Simulation summary

1. C7H7ClO4 (P-1, triclinic), +3% biaxial strain in the (010) plane: DSH calculated minimum direct band gap 5.892 eV
2. AlRhRu2 (P4/mmm, tetragonal): LDA bulk elastic modulus 270 GPa
3. Hf4N6NbW (Amm2, orthorhombic): rev-vdW-DF2 density of states N(E) averaged over approximately EF ± 0.4 eV 0.319 states/eV per atom
4. HfGe (Immm), on the lattice of TaGe: BLYP calculated Eg 0.00 eV; vs experiment: unstrained HfGe (Pnma): band gap 0 eV (metallic, no gap)